First-principles data

* Sr3Rh2Zn [#167]: DFT-r2SCAN lattice constant a 8.774 Å, lattice constant c 14.93 Å
* RuAl2 [#70], Tl-for-Al substitution, 25% Tl doping: DFT-r2SCAN lattice constant a 4.890 Å, lattice constant b 8.346 Å, lattice constant c 8.994 Å, mean distance from the doped site to its 10 nearest neighbours 2.756 Å, change in volume per atom 11.23 %
* cubic Nb3Sn, Y-for-Nb substitution, substitution level 1/24: DFT-r2SCAN lattice constant a 5.336 Å, mean distance from the doped site to its 14 nearest neighbours 3.176 Å, change in volume per atom 1.796 %
* LiSr4B3N6 [#229]: DFT-HSE06 lattice constant a 7.450 Å, density 3.806 g/cm³, mean distance to the nearest neighbour 1.798 Å, mean distance from Sr to its 6 nearest neighbours 2.686 Å [experimental value: a = 7.456 Å (X-ray diffraction), density = 3.797 g/cm³ (cubic, X-ray density)]
* β-Lu2Si2O7, Pt-for-Si substitution, substitution level 1/6: DFT-HSE06 lattice constant a 6.670 Å, lattice constant b 8.867 Å, lattice constant c 4.915 Å, mean distance from the doped site to its 4 nearest neighbours 1.920 Å, change in volume per atom 2.651 %
* MgVF6 [#148], O-for-F substitution, substitution level 1/24: DFT-r2SCAN lattice constant a 5.116 Å, lattice constant c 13.30 Å, mean distance from the doped site to its 2 nearest neighbours 1.867 Å, change in volume per atom 0.099 %
* ZrTiFe2Ir2Al2 [#115], Pt-for-Fe substitution, substitution level 1/8: DFT-r2SCAN lattice constant a 4.300 Å, lattice constant c 6.151 Å, mean distance from the doped site to its 14 nearest neighbours 2.850 Å, change in volume per atom 1.834 %
* Rh7Pt [#225], Co-for-Pt substitution, substitution level 1/4: DFT-r2SCAN lattice constant a 7.615 Å, mean distance from the doped site to its 12 nearest neighbours 2.660 Å, change in volume per atom -0.813 %
* MgIn2P2 [#194]: DFT-r2SCAN lattice constant a 3.936 Å, lattice constant c 17.01 Å
* La4RuCu3 [#25], Au-for-Cu substitution (next to 7 La and 2 Ru), substitution level 1/12: DFT-r2SCAN lattice constant a 4.033 Å, lattice constant b 4.658 Å, lattice constant c 10.61 Å, mean distance from the doped site to its 9 nearest neighbours 3.134 Å, change in volume per atom 0.838 %
* TiRu, (110) thin film, thickness t ≈ 9 Å: DFT-PBEsol lattice constant a 3.046 Å, lattice constant b 4.308 Å, mean distance to the nearest neighbour 2.573 Å, height between the outermost atoms 6.449 Å
* In3Ga5TeSe7 [P3m1]: r2SCAN+D3(BJ) lattice constant a 3.884 Å, lattice constant c 33.17 Å
* MgRu2Ge2 [#139], Li-for-Mg substitution, substitution level 1/5: DFT-r2SCAN lattice constant a 4.183 Å, lattice constant c 9.679 Å, mean distance from the doped site to its 18 nearest neighbours 3.251 Å, change in volume per atom -0.056 %
* D019 MoCo3: DFT-PBEsol lattice constant a 5.040 Å, lattice constant c 4.029 Å [experimental value: a = 5.12, c = 4.11 Å (D0_19)]
* Ca2IrAuIn4 [#6]: DFT-r2SCAN lattice constant a 4.441 Å, lattice constant b 7.838 Å, lattice constant c 5.737 Å, density 8.369 g/cm³, mean distance to the nearest neighbour 2.831 Å, mean distance from Ca to its 13 nearest neighbours 3.359 Å
* Mg5Pt6Al [Immm], Au substituting for Pt (13-fold site), 1 in 12: DFT-r2SCAN lattice constant a 4.177 Å, lattice constant b 7.113 Å, lattice constant c 12.41 Å, mean distance from the doped site to its 13 nearest neighbours 2.863 Å, change in volume per atom 0.963 %
* CaAuBi [Cmc21], Mg substituting for Au, 1 in 8: DFT-r2SCAN (remark: doubtful: the cells may differ in a second way, such as a distortion that only some of them made, so their differences needn't come from the stated change) lattice constant a 4.783 Å, lattice constant b 8.351 Å, lattice constant c 8.158 Å, change in volume per atom 3.662 %
* RaMg2S3 [Immm]: DFT-r2SCAN lattice constant a 4.206 Å, lattice constant b 5.250 Å, lattice constant c 13.00 Å
* Hf3Zr2V3N8 [#160], C-for-N substitution (site 3 of 8), 4.17% C doping: DFT-PBEsol (remark: doubtful: the cells may differ in a second way, such as a distortion that only some of them made, so their differences needn't come from the stated change) lattice constant a 3.118 Å, lattice constant c 59.82 Å, mean distance from the doped site to its 6 nearest neighbours 2.102 Å, change in volume per atom 0.516 %
* chalcopyrite CuInTe2, Mn-for-In substitution, 25% Mn doping: DFT-r2SCAN lattice constant a 6.192 Å, lattice constant c 12.37 Å, mean distance from the doped site to its 4 nearest neighbours 2.714 Å, change in volume per atom -2.206 %
* PuH3 [#194], Y-for-Pu substitution, substitution level 1/6: DFT-PBEsol (remark: not the ground state) lattice constant a 3.667 Å, lattice constant c 6.530 Å, mean distance from the doped site to its 11 nearest neighbours 2.282 Å, change in volume per atom -0.598 %
* Hg3AsS4Br [#186], In-for-Hg substitution, substitution level 1/12: DFT-r2SCAN lattice constant a 7.529 Å, lattice constant c 9.523 Å, mean distance from the doped site to its 3 nearest neighbours 2.549 Å, change in volume per atom 0.527 %
* Sc3AsTe [P21/m], Bi substituting for Sc (12-fold site), 1 in 18: DFT-r2SCAN lattice constant a 6.614 Å, lattice constant b 3.947 Å, lattice constant c 8.895 Å, mean distance from the doped site to its 12 nearest neighbours 3.338 Å, change in volume per atom 1.576 %
* Zr5Ga3O [#193], Sn-for-Zr substitution (17-fold site), substitution level 1/20: DFT-r2SCAN lattice constant a 8.080 Å, lattice constant c 5.733 Å, mean distance from the doped site to its 2 nearest neighbours 2.773 Å, change in volume per atom 0.646 %